{"formula": "B(C(F)(F)C(F)(F)F)FCl (T = 150 °C)", "xc": "B3LYP-D3(BJ) energies with OrbMol vibrations in transition-state theory", "log10 of the selectivity ratio in favor of oxide": -3.12}
{"formula": "beta-CdUO4", "xc": "r2SCAN+rVV10", "V/N [Å³/atom]": 14.1, "expt.": "volume 14.09 Å³/atom (diffraction)"}
{"formula": "γ-CuI", "sg": "F-43m, No. 216", "xc": "HSE06+D3", "calculated smallest direct band-gap energy E_g,dir [eV]": 2.74, "density ρ [g/cc]": 5.96, "energy relative to competing phases [meV per atom]": -55, "expt.": "band gap 2.95 eV, density 5.63 g/cm³ (marshite)"}
{"formula": "Cd2SnF6", "sg": "P-31m, No. 162", "xc": "HSE06", "calculated band gap [eV]": 3.51}
{"formula": "SrTaAsO6", "sg": "P312, No. 149", "xc": "PBE", "E_f [eV/atom]": -2.33}
{"formula": "Ni2RhPt2", "sg": "P4mm, No. 99", "xc": "r2SCAN", "remark": "the magnetic order is undecided", "maximum local magnetic moment [μB]": 0.98, "magnetic polarization J [T]": 0.00, "magnitude of the spin polarization at the Fermi level [%]": 0.0, "FM stabilisation energy against the most favourable competing order [meV per magnetic atom]": -4}
{"formula": "SiH2Cl2, 200 °C", "xc": "Our DFT code (PBE-D3)", "transition state energy E_TS on the oxide surface [eV]": 0.39, "surface reaction energy on oxide [eV]": -0.26, "log10 of the selectivity ratio in favor of oxide": -4.72, "common logarithm of the pressure–time product needed to coat the hole, in Pa·s": 1.54}
{"formula": "Pd9B", "sg": "P-31m, No. 162", "case": "interstitial hydrogen atom (H_i)", "xc": "r2SCAN", "binding energy for single-H insertion [eV]": 0.31, "lattice volume expansion due to a single hydrogen interstitial [Å^3]": 3.7}
{"formula": "NV defect (q = −1) in 3C-SiC with one Sn atom in a back position, strain components of 0%, 0% and +1%, and isotopic fractions of 2.1% carbon-13 and 2.2% silicon-29", "xc": "r2SCAN hyperfine tensors", "number of nuclear memories per center": 0.534}
{"formula": "LaPtSi", "sg": "I41md, No. 109", "xc": "r2SCAN", "V/N [Å³/atom]": 22.2}
{"formula": "Mg2BeCl6", "sg": "P-31m, No. 162", "case": "(2-1-12) surface", "xc": "r2SCAN+rVV10", "ionization potential (IP) [eV]": 7.75}
{"formula": "NaCaLaCl6", "sg": "P3, No. 143", "xc": "r2SCAN", "magnetic moment per atom [μB/atom]": 0.00}
{"formula": "pyrochlore Cd2Nb2O7", "xc": "r2SCAN", "magnetic moment per atom [μB/atom]": 0.00}
{"formula": "PON", "sg": "P-4", "xc": "r2SCAN", "V/N [Å³/atom]": 12.5}
{"formula": "Sn2GeS6", "sg": "P-31m, No. 162", "case": "against: Si", "xc": "DD-RSH-CAM", "calculated DD-RSH-CAM band gap [eV]": 2.39}
{"formula": "Na2MgZnH6", "sg": "R-3, No. 148", "xc": "r2SCAN", "magnetic moment per atom [μB/atom]": 0.00}
{"formula": "La3Ta2N6", "sg": "I4/mmm, No. 139", "xc": "r2SCAN", "V/N [Å³/atom]": 15.2, "expt.": "volume 15.38 Å³/atom (293 K, diffraction)"}
{"formula": "LaYAl2O6", "sg": "P21/c, No. 14", "xc": "r2SCAN", "separation between the STH level and the top of the valence band [eV]": 1.72, "hole self-trapping energy [eV]": 0.53}
{"formula": "GaP with 10^16.8 zinc dopant atoms per cubic centimetre, synthesized at 1000 °C with the anion share set to 0.8", "xc": "VASP (PBEsol)", "log₁₀(p/cm⁻³)": 16.77, "log10 of the solubility limit in cm⁻³": 20.21, "dopant supersaturation [eV]": -1.30}
{"formula": "Li2PtSi3", "sg": "P-6m2", "xc": "r2SCAN", "density ρ [g/cc]": 5.48, "energy relative to competing phases [meV per atom]": 174, "cohesive energy E_c [eV/atom]": 4.16, "electronic DOS g(E_F) [per eV per atom]": 0.15}
{"formula": "Tl3VS4", "sg": "I-43m, No. 217", "xc": "r2SCAN+rVV10", "calculated band gap [eV]": 2.11, "expt.": "band gap 1.76 eV (cubic, photoconductivity)"}
{"formula": "GaAs with 10^19.3 zinc dopant atoms per cubic centimetre, synthesized at 1000 °C with the anion share set to 0.5", "xc": "Our DFT code (r2SCAN)", "remark": "in holes, at the solubility limit", "log₁₀ of the upper limit on doping in cm⁻³": 20.75}
{"formula": "K3WP3", "sg": "P213, No. 198", "xc": "r2SCAN+rVV10", "V/N [Å³/atom]": 29.9}
{"formula": "crystal of GaAs with beryllium doping of 10^16.1 per cm³, thermally annealed at 400 °C following 750 °C growth at anion share 0.2 under hydrogen at 10^−1 bar", "xc": "VASP (PBEsol)", "remark": "in holes, at the solubility limit", "log₁₀ of the upper limit on doping in cm⁻³": 20.33}
{"formula": "K6CdO4", "sg": "P63mc, No. 186", "xc": "r2SCAN", "magnetic moment per atom [μB/atom]": 0.00}
{"formula": "kotoite-type Mg3(BO3)2", "xc": "PBEsol", "V/N [Å³/atom]": 9.3, "expt.": "volume 9.29 Å³/atom (diffraction)"}
{"formula": "HfNI", "sg": "R-3m, No. 166", "case": "(0001) surface", "xc": "r2SCAN+D4", "surface formation energy [J/m2]": 0.10}
{"formula": "KLiWO4", "sg": "P63, No. 173", "xc": "HSE06", "calculated smallest direct band-gap energy E_g,dir [eV]": 6.24}
{"formula": "ZnTe with 10^17.9 phosphorus dopant atoms per cubic centimetre, synthesized at 700 °C with the anion share set to 0.3", "xc": "Our DFT code (r2SCAN)", "remark": "an upper limit", "log₁₀ of the concentration of compensating charges in cm⁻³": 12}
{"formula": "Ti4CH3", "sg": "R-3m, No. 166", "xc": "r2SCAN+rVV10", "magnetic moment per atom [μB/atom]": 0.00}
{"formula": "Pb2HgO2I2", "sg": "C2/m, No. 12", "xc": "r2SCAN+rVV10", "magnetic moment per atom [μB/atom]": 0.00}
{"formula": "NiAs-type BaO", "sg": "P63/mmc", "xc": "r2SCAN", "E_f [eV/atom]": -2.64, "expt.": "BaO (Fm-3m): formation enthalpy -2.87 eV/atom (298 K)"}